Computed values

DFT (PBEsol) predicts that the Bi_{Sn} defect in fluorite-type PtSn2 (Fm-3m) (1 of 16 replaced) has an electronic density of states near the Fermi level (within about 0.4 eV) of 0.379 states/eV per atom.
DFT (PBE) gives Ti3IrSi4 (Pmc21) an electronic density of states near the Fermi level (within about 0.4 eV) of 0.574 states/eV per atom.
PET-MAD-S 1.6 (machine-learned potential) gives Heusler ScCu2In (Fm-3m) a formation energy of -0.36 eV atom⁻¹.
In the lab, PbCl2 (Pnma) shows a volume of 25.91 Å³/atom (diffraction). r2SCAN meta-GGA gives cotunnite (PbCl2) a volume of 26.6 Å^3/atom.
HSEsol predicts that a freestanding sheet of SnGePI has an ionisation energy of 5.46 eV.
DFT-LDA gives the (10-11) surface of PbSb2O6-type SrSb2O6 (P-31m) (7.0 Å film) an ionisation energy of 6.91 eV.
r2SCAN meta-GGA predicts that the (0001) surface of hcp Pb (P63/mmc) (8.7 Å film) has an electronic density of states near the Fermi level (within about 0.2 eV) of 0.843 states/eV per atom.
DFT (PBE) gives the I_{Te} defect (site 2 of 3) in Cd2Zn4S3Te3 (Cm) (1 of 9 replaced) a substitution energy of 0.63 eV.